DFT results

GFN1-xTB (tight binding) predicts that 4H-Ge in P63/mmc (remark: without LO-TO splitting) has an ω_max(Γ) of 231 cm^-1. In experiments on Ge (diamond, Fd-3m), the highest zone-centre phonon is 300.6 cm⁻¹ (Raman).
r2SCAN gives Ti2ZrCN2 in P3m1 (-2% uniaxial strain along [1-100]) a D(E) averaged from about 0.2 eV below to about 0.2 eV above EF of 0.363 states/eV per atom, an energy relative to the unstrained structure of 6.143 meV atom⁻¹ and a uniaxial normal stress (compression negative) of -8.916 GPa.
rev-vdW-DF2 predicts that NaTl-type lithium aluminide has a D(E) averaged from about 0.2 eV below to about 0.2 eV above EF of 0.166 states/eV per atom and a mean magnitude of the group velocity on the Fermi surface of 5.425 10⁵ m/s.
SevenNet-l3i5 (machine-learned potential) predicts that Zn2Sn2S3Se in P3m1 has a cell volume per atom of 27.2 Å³/atom.
HSE06@PBE predicts that AlGa2InO6 in R3 has a calculated electronic band gap of 4.38 eV.
PET-OMat-S+D3(BJ) (machine-learned potential) gives defect chalcopyrite cadmium selenogallate in I-4 (-3% equibiaxial strain in (001)) a cell volume per atom of 24.9 Å³/atom. In the lab, unstrained CdGa2Se4 (I-4) shows a volume of 25.28 Å³/atom (diffraction).
MEAM (force field) predicts that PdCo3 in C2/m has a cell volume per atom of 12.2 Å³/atom.
PBEsol predicts that Bi2Mn2Ba in I4/mmm (+3.6% equibiaxial strain in (100)) has a c-axis length of 14.66 Å, a mass density of 7.736 g/cm³, a mean nearest-neighbor separation of 2.957 Å, a shortest Mn–neighbor distance in the first coordination shell of 2.772 Å, a maximum first-shell Mn–neighbour separation r_max of 3.126 Å and a (100) out-of-plane strain of -2.400 %. In experiments on unstrained Bi2Mn2Ba (ThCr2Si2-type tetragonal, I4/mmm), a = 4.49, c = 14.687 Å (300 K, powder XRD).